| formula | space group | theory | remark | result | experiment |
|---|---|---|---|---|---|
| V | Pmma, #51 | r²SCAN | - | volume 13.4 Å³/atom | V (Im-3m): volume = 13.88 Å³/atom (diffraction) |
| NdNi2Ge2 | I4/mmm | r²SCAN | - | field gradient Vzz (Ni) 0.52 ×10²¹ V/m²; field gradient's asymmetry (Ni) 0.00; quadrupole coupling size (Ni) 2.04 MHz; highest NQR line (Ni) 1.02 MHz; field gradient Vzz (Ge) 9.01 ×10²¹ V/m²; field gradient's asymmetry (Ge) 0.00 | - |
| La2MgFe2 | Cmmm | r²SCAN | - | states at the Fermi level 0.63 per eV per atom | - |
| HfZr2Ni3PdAs4 | Pm | r²SCAN | metallic, and in good metals electrons carry most of the heat | bulk over shear modulus 2.16; longitudinal sound speed 5.14 km/s; transverse sound speed 2.75 km/s; mean sound speed 3.07 km/s; Debye temperature 359 K; minimum lattice thermal conductivity 0.91 W/(m K) | - |
| Bi2S3O12 | P21/c, #14 | r²SCAN shifted to the HSE06 gap + SOC | - | onset of direct absorption at 1 per μm 4.63 eV; calculated onset above band gap 0.09 eV; onset of direct absorption at 10 per μm 4.71 eV; direct absorption at 589 nm 0.00 per μm; efficiency of an ideal solar cell 0.5 μm thick by direct absorption 0.0 % | - |
| Cd2YbSb2 | P-3m1, #164 | r²SCAN+rVV10 | - | reflectance (450 nm) 48 %; reflectance (550 nm) 44 %; reflectance (633 nm) 39 %; reflectance (650 nm) 38 % | - |
| Ca2SeS | P4/mmm, #123 | r²SCAN | - | hole mass (in the ab plane) 0.77 m_e; hole mass (along c) 0.89 m_e | - |
| BaSb2O4 | C2/m, #12 | r²SCAN+rVV10 | - | hole density of states mass 5.6 m_e; effective density of valence states at 300 K 3.3e+20 per cm³; distance to the next valence band 0.06 eV | - |